In2GaAs3 (Imm2), (100) slab, 8.4 Å film | DFT-PBEsol | CBM depth below vacuum 3.99 eV
In2AlSb2As (P3m1) | DFT-PBEsol | lattice parameter a 4.416 angstrom | lattice parameter c 10.78 angstrom | mass per unit volume 5.242 g/cm³ | ⟨d_NN⟩ 2.633 angstrom | smallest interatomic separation 2.459 angstrom
KZnP (P63/mmc), under -1% of biaxial strain in the (0001) plane | DFT-PBE | lattice parameter a 4.053 angstrom | lattice parameter c 10.33 angstrom [experimental value: unstrained KZnP (P63/mmc): a = 4.09, c = 10.14 Å (diffraction)]
InGa2AlO6 (Cm), neutral Ga vacancy (site 2 of 2), 30-atom cell, from the pure elements | DFT-PBE | defect formation enthalpy ΔH_f 8.87 eV
Y2Sc2AlGaN6 (C2) | DFT-HSE06 | calculated bandgap 1.84 eV
CdCl2-type NiCl2 (R-3m), 2D sheet, 4 layers | DFT (LDA) | valence band maximum below the vacuum level 6.54 eV
stishovite (SiO2), (001) slab, 12.1 Å film | PBE+D3(BJ) | valence band maximum below the vacuum level 6.71 eV [experimental value: SiO2 (amorphous): ionisation energy 9.4 eV]
MgCd3SSe3 (R3m) | SevenNet-l3i5 (machine-learned potential) | wavenumber of the lowest-lying optical phonon at the Brillouin zone centre (negative if imaginary) 30.30 cm-1
InGa2Al2P5 (Imm2), (100) slab, 3.9 Å film | DFT (LDA) | calculated minimum vertical band gap 1.715 eV
W2TiSnS8 (C2/m) | PET-OMAD-S (machine-learned potential) | Θ_D (elastic) 266.3 K
CuAlTi2O6 (R3) | BLYP | V/N 10.4 Å3/atom
BiSbSe2Te (R3m), 2D sheet, 2 layers | optB88-vdW | CBM depth below vacuum 4.89 eV